DFT results

1. Zr₃Si₃N₈ (C2, No. 5): r²SCAN volume 11.9 Å³/atom
2. rocksalt ZnO (Fm3̄m, No. 225): GGA-PBEsol volume 9.8 Å³/atom; vs expt.: ZnO (P63mc): volume 11.80 Å³/atom (diffraction)
3. TiMoVN₃ (Imm2, No. 44), under an applied pressure of 6 GPa: DFT-LDA volume 8.9 Å³/atom
4. Hg₂AsF (P3m1, No. 156): GGA-PBEsol volume 22.8 Å³/atom
5. MgInP₂C₂ (Pmm2, No. 25): GGA-PBEsol volume 16.6 Å³/atom
6. SrPbSn₂O₆ (Pmm2, No. 25): GGA-PBE volume 14.1 Å³/atom
7. ordered W₀.₅Mo₀.₅O₃ (P4/n, No. 85): TPSS volume 14.1 Å³/atom
8. Ru₂RhCo (Pmm2, No. 25): PET-OMat-S (machine-learned potential) volume 13.1 Å³/atom
9. V₂O₅ (I4/mmm, No. 139): WC volume 15.3 Å³/atom; vs expt.: V2O5 (Pmmn): volume 12.65 Å³/atom (diffraction)
10. ordered Zr₀.₅Ti₀.₅Si₀.₅Ge₀.₅ (Pmm2, No. 25): r²SCAN volume 17.1 Å³/atom
11. ordered Hf₀.₂₅Zr₀.₇₅O₂ (Pmm2, No. 25): r²SCAN volume 21.0 Å³/atom
12. BiSb₃Se₃Te₃ (R3m, No. 160), biaxially strained by +1.6% in the (001) plane: MACE-MPA-0+D3(BJ) (machine-learned potential) volume 29.7 Å³/atom
13. Ba₂NF (P3̄m1, No. 164), biaxially strained by +3% in the (0001) plane: GGA-PBEsol volume 22.8 Å³/atom
14. Ga₃P₂As (P3m1, No. 156): PET-OMat-S (machine-learned potential) volume 21.8 Å³/atom
15. ZrSnSSe₃ (P3m1, No. 156), biaxially strained by -1% in the (0001) plane: CHGNet 0.3.0+D3(BJ) (machine-learned potential) volume 23.6 Å³/atom
16. cuprite-type Ag₂O, biaxially strained by -0.8% in the (001) plane: GGA-PBE volume 18.6 Å³/atom; vs expt.: unstrained Ag2O (Pn-3m): volume 17.98 Å³/atom (diffraction)
17. simple cubic Bi (Pm-3m), at 1 GPa: GGA-PBE volume 34.4 Å³/atom; vs expt.: Bi (R-3m) at ambient pressure: volume 35.39 Å³/atom (diffraction)
18. PbSi₅C₆ (P3m1, No. 156): PET-MAD-S 1.6 (machine-learned potential) volume 11.6 Å³/atom
19. Na₂LiSbO₄ (P6̄m2, No. 187): SevenNet-l3i5 (machine-learned potential) volume 13.3 Å³/atom
20. AgCu₂Sb (P3m1, No. 156): PET-MAD-S 1.6 (machine-learned potential) volume 17.1 Å³/atom
21. HfZr₂N₃ (P3̄m1, No. 164): SevenNet-l3i5 (machine-learned potential) volume 12.1 Å³/atom
22. CuAlTi2O6 (R3), -2.25% biaxial strain in the (0001) plane: rigid-ion Morse (force field) volume 9.2 Å³/atom
23. IrPt3Si4 (Pm): PET-MAD-S 1.6 (machine-learned potential) volume 14.9 Å³/atom
24. TiMo₃CN₃ (P3m1, No. 156), biaxially strained by -0.8% in the (0001) plane: GGA-PBEsol volume 9.7 Å³/atom